Computed values

compound	symmetry	case	method	remark	result	measured
Na1 Nb1 O6 W1	P$\bar{4}$2$_{1}$m	-1% biaxial strain parallel to (001)	GW (G0W0 from HSE06)	-	calculated smallest direct gap 4.371 eV	-
Bi2 Mo1 O6	I$\bar{4}$2m	-	GW (G0W0 from HSE06)	-	calculated smallest direct gap 4.190 eV	-
cubic PbHfO$_{3}$	Pm$\bar{3}$m	-	DFT (PBEsol)	-	calculated smallest direct gap 2.393 eV	PbHfO3 (perovskite, Pbam): band gap = 3.4 eV (optical measurement)
Cd1 Cl1 Cs2 I3	Immm	-	DFT (LDA)	-	calculated smallest direct gap 1.940 eV	-
Bi1 Nb1 O4	I4$_{1}$/a	-	r²SCANh	-	calculated smallest direct gap 4.280 eV	Bi1 Nb1 O4 (P-1): band gap = 3.36 eV (powder, diffuse reflectance)
Ba2 F6 Zn1	I4/mmm	-3% (110) biaxial strain, out-of-plane dimension fixed	DFT (PBEsol)	-	calculated smallest direct gap 5.859 eV	-
Cd1 Hg1 Mg1 S3	P3m1	cell parameters taken from MgHgZnS$_{3}$	DFT (PBEsol)	-	calculated smallest direct gap 0.837 eV	-
Cl2 Rb1	I4/mmm	+1.5% biaxial strain parallel to (110)	DFT (r2SCAN)	-	calculated smallest direct gap 2.847 eV	-
LaAlP2O6	R-3m	at 5 GPa	PBEsol+D3	-	calculated smallest direct gap 2.864 eV	-
Al1 As3 Ga4 Sb2	Imm2	at p = 1 GPa	hybrid DFT (HSE06)	-	calculated smallest direct gap 1.054 eV	-
S1 Sn1 Te1	F$\bar{4}$3m	-	hybrid DFT (HSE06)	doubtful	calculated smallest direct gap 0.483 eV	-
Te1 Zn1	P6$_{4}$22	-	GW (G0W0 from HSE06)	-	calculated smallest direct gap 1.525 eV	Te1 Zn1 (cubic, F-43m): band gap = 2.26 eV (300 K)
Mo1 Se6 W2	P$\bar{6}$m2	-0.75% biaxial strain parallel to (0001)	GW (G0W0 from HSE06)	-	calculated smallest direct gap 2.164 eV	-
As1 F1 O1	P2$_{1}$	initialized in the P21 phase	DD-r²SCANH	-	calculated smallest direct gap 7.194 eV	-
β-PbO	-	-0.8% axial strain in the [001] direction	HSE06+D3	-	calculated smallest direct gap 3.470 eV; energy relative to the unstrained cell 0.379 meV/atom; uniaxial stress, positive in tension -0.672 GPa	unstrained PbO (P4/nmm): smallest direct gap = 2.84 eV (300 K, optical absorption)
Al1 Ga1 In1 Sb3	Cm	-	evGW0@r²SCAN	doubtful: the k-mesh, or the interpolation on it, may be too coarse	calculated smallest direct gap 1.204 eV	-